Computed values

Sr2Hf3O8 in C2/m, at 3 GPa by r2SCAN meta-GGA → calculated band gap Eg 4.86 eV
InAl6N7 in R3m, +1% uniaxial strain along [0001] by r2SCAN meta-GGA → mean lateral strain ε_lat -0.163 %
ZrSHCl in R3m, +2.4% uniaxial strain along [1-100] by r²SCAN+D3(BJ) → frequency of the lowest Γ-point optical mode (negative values denote imaginary frequencies) 178.3 cm⁻¹
MoCo2 in No. 63 by MACE-MPA-0 (machine-learned potential) → GH 90.34 GPa, Hill Young's modulus EH 238.5 GPa, VRH Poisson's ratio 0.320, polycrystalline longitudinal elastic wave velocity vl 5.906 km/s, vt (polycrystal) 3.037 km/s, θD from elastic constants 441.3 K
YbMn2Sb2 in No. 164 by WC → density of states within about 0.2 eV of the Fermi energy 0.985 states/eV per atom, maximum local spin moment 3.583 μ_B; vs measured: ordered moment 3.6 μB (for Mn, give or take 0.1, by neutron diffraction)
PdPtAgGa in No. 139, -1% (001) biaxial strain by r²SCAN+D3(BJ)+SOC → volume per atom 14.9 A^3/atom
CrRh4CuGa2 in No. 123, external pressure of 2.5 GPa by PET-OMat-S (machine-learned potential) → frequency of the highest optical mode at Γ in the computed cell 255.2 cm⁻¹
ordered Mo0.25W0.75O3 in No. 75 by HSE06 hybrid DFT → ρ_calc 6.346 g/cm3, mean nearest-neighbor separation 1.798 Å, cell parameter a 5.223 Å, lattice constant c 8.051 Å, mean bond length at the W site for 5-fold coordination 1.855 Å, mean bond length at the Mo site for 5-fold coordination 1.843 Å